Q: What does HSE06+D3 give for zinc-blende BeS (F-43m)?
A: The volume is 13.8 Å³ per atom.

Task: estimate the r2SCAN-L result for perovskite KMgF3 (Pm-3m).
Answer: volume 12.6 Å³ per atom
As measured, it has a volume of 12.67 Å³/atom (diffraction).

Task: estimate the optB88-vdW result for cubic thallium vanadium sulfide (Tl3VS4) (I-43m).
Answer: volume 27.3 Å³ per atom
Measurements on it find a volume of 26.41 Å³/atom (diffraction).

Q: What does vdW-DF-cx give for tetragonal neodymium tetraboride (NdB4) (P4/mbm)?
A: The volume is 10.7 Å³ per atom.
In the lab, it shows a volume of 10.56 Å³/atom (diffraction).

Q: What does BLYP give for monoclinic Li2In2GeS6 (Cc)?
A: The volume is 25.4 Å³ per atom.
In the lab, it shows a volume of 22.29 Å³/atom (296 K, diffraction).

Q: What does revTPSS give for α-ThSi2-type lanthanum disilicide (I4_1/amd)?
A: The volume is 21.2 Å³ per atom.

Task: estimate the rev-vdW-DF2 result for tetragonal CeCoIn5 (P4/mmm).
Answer: volume 22.9 Å³ per atom
Experimentally, it has a volume of 22.80 Å³/atom (diffraction).

Task: estimate the DFT-r2SCAN result for Ag (Fm-3m).
Answer: volume 17.3 Å³ per atom
In experiments on it, the volume is 16.87 Å³/atom (diffraction).

Q: What does r2SCAN0 give for CsTmZnTe3 (Cmcm)?
A: The volume is 36.0 Å³ per atom.
In the lab, it shows a volume of 34.86 Å³/atom (153 K, diffraction).

Q: What does vdW-DF3-opt2 give for orthorhombic cesium lithium sulfate (CsLiSO4) (Pnma)?
A: The volume is 15.9 Å³ per atom.
In experiments on it, the volume is 16.25 Å³/atom (diffraction).

Q: What does MACE-MPA-0 (a learned potential that was trained on PBE), at its own relaxed structure and not DFT's give for hexagonal magnesium diboride?
A: The volume is 9.5 Å³ per atom.
In experiments on it, the volume is 9.68 Å³/atom (diffraction).

Task: estimate the r2SCAN+D4 result for monoclinic boron carbide (B4C) (Cm).
Answer: volume 7.2 Å³ per atom

Task: estimate the r2SCAN+D3 result for ZnWO4 (P2/c).
Answer: volume 10.8 Å³ per atom
As measured, ZnWO4 (P2/c) has a volume of 11.03 Å³/atom (diffraction).

Task: estimate the vdW-DF2 result for tetragonal La3Si2 (P4/mbm).
Answer: volume 30.2 Å³ per atom

Task: estimate the PBEsol, at 300 K with vibrations, on the crystal relaxed again in that result for wolframite InTaO4 (P2/c).
Answer: volume 12.2 Å³ per atom
When it is measured, the volume is 11.98 Å³/atom (diffraction).

Q: What does LAK give for orthorhombic barium bromide (Pnma)?
A: The volume is 35.4 Å³ per atom.
In the lab, it shows a volume of 33.90 Å³/atom (diffraction).

Q: What does PBE0 give for L12 LaPd3 (Pm-3m)?
A: The volume is 18.6 Å³ per atom.
Experimentally, it has a volume of 18.98 Å³/atom (diffraction).

Task: estimate the DFT-PBEsol result for monoclinic Pb3Bi(PO4)3 (Cc).
Answer: volume 14.8 Å³ per atom

Q: What does PBE+D3 give for Heusler Ru2MnSi (Fm-3m)?
A: The volume is 12.6 Å³ per atom.

Q: What does HSEsol give for MnPt (P4/mmm)?
A: The volume is 14.6 Å³ per atom.
Measurements on it find a volume of 13.79 Å³/atom (diffraction).

Q: What does DFT-PBE give for C15 TaCo2 (Fd-3m)?
A: The volume is 12.7 Å³ per atom.
Experimentally, TaCo2 (Fd-3m) has a volume of 12.59 Å³/atom (diffraction).

Task: estimate the DFT-PBEsol result for YAG (Y3Al5O12) (Ia-3d).
Answer: volume 10.8 Å³ per atom
When it is measured, the volume is 10.80 Å³/atom (293 K, diffraction).

Q: What does RPBE give for orthorhombic Pd2Al (Pnma)?
A: The volume is 15.1 Å³ per atom.

Q: What does r2SCAN+D4 give for NaMgF3 (Pnma)?
A: The volume is 11.1 Å³ per atom.
In experiments on it, the volume is 11.28 Å³/atom (diffraction).